* cubic BPd3Yb (space group Pm-3m): r2SCAN energy of formation -0.60 eV/atom
* monoclinic Ag2HgS3SeSi (space group Pc): r2SCAN density 5.55 g/cm³, energy above competing phases 23 meV/atom, cohesive energy 3.18 eV/atom
* AgSbSeO2F6 (space group P21/c): r2SCAN depth of the self-trapped hole's level 1.53 eV, hole self-trapping energy 0.69 eV, hole hopping barrier 0.251 eV
* 2H-CSi: r2SCAN volume 10.3 Å³/atom; vs expt.: volume 10.34 Å³/atom (diffraction)
* quadruple perovskite Cu3NaO12Ru4, (310) surface plane: r2SCAN surface energy 1.57 J/m2
* wurtzite GaP (space group P63mc): the study of doping limits (r2SCAN+rVV10, against HSE06's band edges) n-type doping limit below the conduction-band bottom -0.05 eV, p-type doping limit above the valence-band top -0.86 eV
* Sr2HfO4 (space group P42/ncm): r2SCAN elongation of the equilibrium shape 1, flatness of the equilibrium shape 1.15, share of the equilibrium shape on its main form of face 34 %, mean surface energy of the equilibrium shape 1.05 J/m², formation energy of a 5 nm particle -3.312 eV per atom, sphericity of the equilibrium shape 0.89
* tetragonal As3SiZr2 (space group P-4m2), (001) surface plane: the study of adsorption in HSE06 (starting from r2SCAN's structures) adsorption energy of H by HSE06 -0.49 eV
* orthorhombic Ho5In2Te2 (space group Cmce): r2SCAN energy of formation -0.99 eV/atom
* defect chalcopyrite Al2Se4Zn, (121) surface plane: r2SCAN surface energy 0.61 J/m2
* tetragonal GeHgK2Te4 (space group I-42m), v_Te^{0}: r2SCAN+rVV10 change of the net moment by a vacancy 0.00 μB
* Pt3Si (space group C2/m), interstitial N: r2SCAN (remark: with the framework broken) binding energy of one added N atom -3.12 eV